CsCl-type YMg was studied in r²SCAN, where its formation energy equals -0.11 eV atom⁻¹. In the lab, it shows a formation enthalpy of -25.2 kJ/mol (powder).
hexagonal LiZnSb was studied in r²SCAN, where its formation energy equals -0.45 eV atom⁻¹.
Within B3LYP, MgZnS2 (space group P-4m2) is found to have a formation energy of -1.38 eV atom⁻¹.
HfTeSe (space group P3m1) was studied in optB86b-vdW, where its formation energy equals -1.07 eV atom⁻¹.
Within r²SCAN, LuIn2Sn (space group P4/mmm) is found to have a formation energy of -0.38 eV atom⁻¹.
Within r²SCAN, orthorhombic Ag2 Mg1 (space group Cmcm, orthorhombic) is found to have a formation energy of -0.15 eV atom⁻¹.
CdSbP (space group R3m) was studied in rev-vdW-DF2, where its formation energy equals 0.14 eV atom⁻¹.
Within GGA-PBEsol, orthorhombic Co3 Ge5 Tb2 (space group Ibam, orthorhombic) is found to have a formation energy of -0.67 eV atom⁻¹.
Within r²SCAN, Pr2B5 (space group C2/c) is found to have a formation energy of -0.56 eV atom⁻¹.
cubic Ca1 F6 Hf1 (space group Fm-3m, cubic) was studied in r²SCAN, where its formation energy equals -4.16 eV atom⁻¹.
cubic Cr1 Ge1 V6 (space group Pm-3, cubic) was studied in r²SCAN, where its formation energy equals -0.19 eV atom⁻¹.
Within r²SCAN, monoclinic Ag2 Mo3 O16 Te3 (space group C2, monoclinic) is found to have a formation energy of -1.47 eV atom⁻¹.
Within r2SCAN+rVV10, AgInGeSe4 (space group I-4) is found to have a formation energy of -0.43 eV atom⁻¹.
Within HSE, orthorhombic B2 K1 O6 Ta1 (space group Pmn2_1, orthorhombic) is found to have a formation energy of -2.67 eV atom⁻¹.
Within r²SCAN, AgHg2InTe4 (space group I-42m) is found to have a formation energy of -0.29 eV atom⁻¹.
monoclinic Cu1 Ga1 S1 Se1 (space group Cc, monoclinic) was studied in r²SCAN, where its formation energy equals -0.64 eV atom⁻¹.
tetragonal Al1 Ni7 (space group I4/mmm, tetragonal) was studied in GGA-PBEsol, where its formation energy equals -0.21 eV atom⁻¹.
hexagonal Ag1 Dy1 Si1 (space group P-62m, hexagonal) was studied in r²SCAN, where its formation energy equals -0.65 eV atom⁻¹.
Within r2SCAN+rVV10, orthorhombic Ge1 Li3 Mg1 (space group Cmcm, orthorhombic) is found to have a formation energy of -0.31 eV atom⁻¹.
rhombohedral As2 Ca1 Cu4 (space group R-3m, rhombohedral) was studied in rev-vdW-DF2, where its formation energy equals -0.36 eV atom⁻¹.
Within r²SCAN, tetragonal Cd2 Ge1 S4 (space group I-42m, tetragonal) is found to have a formation energy of -0.64 eV atom⁻¹.
Within HSEsol, Ba2ZnTeO6 (space group R-3m) is found to have a formation energy of -2.14 eV atom⁻¹.
tetragonal In5 Se8 (space group P-42m, tetragonal) was studied in r2SCAN+rVV10, where its formation energy equals -0.57 eV atom⁻¹.
Within HSE, orthorhombic K2 Ni1 P2 (space group Cmcm, orthorhombic) is found to have a formation energy of -0.57 eV atom⁻¹.
triclinic ordered HfGe0.125Si0.875 (space group P-1, triclinic) was studied in r²SCAN, where its formation energy equals -0.83 eV atom⁻¹.
HfPd6Sn (space group Fm-3m) was studied in r²SCAN, where its formation energy equals -0.67 eV atom⁻¹.
half-Heusler MgNiSb (space group F-43m) was studied in r2SCAN+rVV10, where its formation energy equals -0.43 eV atom⁻¹.
Within r²SCAN, Ru3SnC (space group Pm-3m) is found to have a formation energy of 0.06 eV atom⁻¹.
Within r²SCAN, orthorhombic Rh1 Si1 Y1 (space group Pnma, orthorhombic) is found to have a formation energy of -1.11 eV atom⁻¹.
Within r²SCAN, monoclinic C5 Ir3 Sr4 (space group C2/m, monoclinic) is found to have a formation energy of -0.23 eV atom⁻¹.
Within r2SCAN+U+rVV10, Sc2TiO5 (space group Cmcm) is found to have a formation energy of -3.69 eV atom⁻¹.
Within r2SCAN+U, triclinic Cu2 Mg1 O8 P2 (space group P1, triclinic) is found to have a formation energy of -2.16 eV atom⁻¹.